PBE gives a sheet of MoSeTe (remark: doubtful) an electron affinity of 4.23 eV. Experimentally, Si0.5Ge0.5 (alloy, amorphous) has an optical gap of 1.45 eV (film, hydrogenated a-Si,Ge:H, about 50 at.% Ge, glow discharge, Tauc plot). LDA predicts that SiGe (R-3m) has a theoretical largest spacing between adjacent energy levels near the Fermi level of 0.420 eV and a theoretical energy gap between occupied and unoccupied states of 0.420 eV. PBE+D3 gives neutral interstitial nitrogen (Nᵢ) in SrAuSi₃ (strontium gold silicide) (I4mm) (biaxially strained by +0.75% in the (001) plane (ordered-cell indices), supercell of 25 atoms, chemical potentials of the pure elements) (remark: doubtful: it includes the strain energy of another functional's geometry) a defect formation enthalpy ΔHf of -0.20 eV. PBE gives the (100) surface of In3Ga2P3As2 (Imm2) (6.2 Å film) an electron affinity of 4.63 eV. LDA gives a sheet of HfTiS₆ (hafnium titanium sulfide) (Pm) (1 layer thick) (remark: doubtful) an E_vac − E_VBM of 5.99 eV. LDA gives a sheet of HfSSe (P3̄m1) (1 layer thick) a theoretical lowest direct bandgap of 1.456 eV. PET-OMAD-S (machine-learned potential) predicts that thallium replacing indium (TlIn) in InAl₃C₃ (indium aluminum carbide) (P6̄m2) (1 of 4 replaced) has a ΔE_sub of 0.38 eV. Measurements on Co (Fm-3m) find a mean surface energy of 1.95 J/m² (solid-vapour, near melting point). LDA predicts that the (0001) surface of dhcp Co (P63/mmc) (4.0 Å film) (remark: doubtful: it includes the strain energy of another functional's geometry) has a surface energy σ of 2.66 J/m^2. PBEsol gives Sn substituting for As in TaNbAsP (Imm2) (11.1% Sn) a density of electronic states g(E) within roughly 0.4 eV on either side of the Fermi level of 0.264 states/eV per atom. PBEsol predicts that gold replacing palladium (AuPd) (8-fold site) in SrZrPd₂Sb₂ (strontium zirconium palladium antimonide) (R3m) (25% Au substitution) has a unit cell dimension a of 4.561 Å, a c of 24.30 Å, a mean dopant–neighbour distance over the 8 closest atoms of 2.865 Å and a ΔV/V (per-atom volumes) of 2.760 %. PBE gives BaSrF₄ (barium strontium fluoride) (R3̄m) a theoretical largest spacing between adjacent energy levels near the Fermi level of 6.500 eV and a theoretical energy gap between occupied and unoccupied states of 6.500 eV. PBEsol predicts that arsenic replacing silicon (AsSi) in CaF2-type NiSi₂ (1 of 16 replaced) has a density of electronic states g(E) within roughly 0.4 eV on either side of the Fermi level of 0.292 states/eV per atom. PBE+D3(BJ) predicts that a sheet of VOBr (Pmmn) (1 layer thick) has a cleaving energy of 0.29 J/m^2. Experimentally, NiMnSb (F-43m) has an ordered moment of 3.79 μB (for Mn, 15 K, polarized neutron scattering). LDA gives C1b NiMnSb a density of electronic states g(E) within roughly 0.2 eV on either side of the Fermi level of 0.252 states/eV per atom, a ⟨vF⟩ of 7.809 10⁵ m/s and a maximum local spin moment of 3.731 μ_B. PBE gives the (110) surface plane of Hf₂RuNi intermetallic (P4/mmm) (d_slab = 6.8 Å) an electron work function of 4.13 eV. PBEsol gives In₂GaAsP₂ (Cc) an average volume per atom of 24.3 A^3/atom.